Calculated properties

## TaTi3Mo4 in Pmm2
HSEsol results
calculated Eg: 0.00 eV

## hexagonal ZrTiAl6 in P-6m2
r2SCAN results
density of electronic states g(E) within roughly 0.2 eV on either side of the Fermi level: 0.566 states/eV per atom

## Sc6SbAs2Se3 in C2/m
HSE06 results
remark: without LO-TO splitting
highest Γ-point phonon frequency: 303 cm^-1

## rhombohedral Zr2VFe3 in R-3m, at 4 GPa
optB88-vdW+SOC results
remark: doubtful
net magnetic moment μ: 0.44 μB per atom

## W3Se2Te4 in P3m1
r²SCAN+rVV10 results
V/N: 24.6 Å³ per atom

## LuSc2InN in P4/mmm
HSE06 results
remark: doubtful: it includes the strain energy of another functional's geometry
E_form: -1.16 eV atom⁻¹

## rhombohedral Ag3AuTeSe in R3
PET-OMat-S (machine-learned potential) results
highest phonon frequency at q = 0 for the cell used in the calculation: 199.5 cm^-1
formation energy referenced to the R32 phases of Ag3AuSe2 and Ag3AuTe2: -2.514 meV per atom

## rhombohedral ScSbNi2O6 in R3
r²SCANh results
remark: not the ground state
net magnetic moment μ: 0.40 μB per atom

## tetragonal Ta4CoP in I422
optB88-vdW results
density of electronic states g(E) within roughly 0.2 eV on either side of the Fermi level: 0.590 states/eV per atom

## monoclinic Mg2Ge2PAs3 in C2
sX-LDA results
calculated Eg: 1.36 eV

## bcc Mo
HSE12 results
calculated Eg: 0.00 eV
observed: band gap 0 eV (a metal, no gap)

## orthorhombic Ta2AlCo5 in C222
r2SCAN results
V/N: 12.6 Å³ per atom

## tetragonal Mg2TeH2 in I4/mmm
PBEsol+SOC results
calculated Eg: 0.00 eV

## monoclinic SbNSe in P21/c
rVV10 results
remark: doubtful
CBM effective mass: 0.71 m_0

## monoclinic CsRb2Br3F6 in C2/m
r²SCANh results
calculated Eg: 4.47 eV

## monoclinic FrRbKH3 in C2/m
r2SCAN results
remark: doubtful
CBM effective mass: 0.45 m_0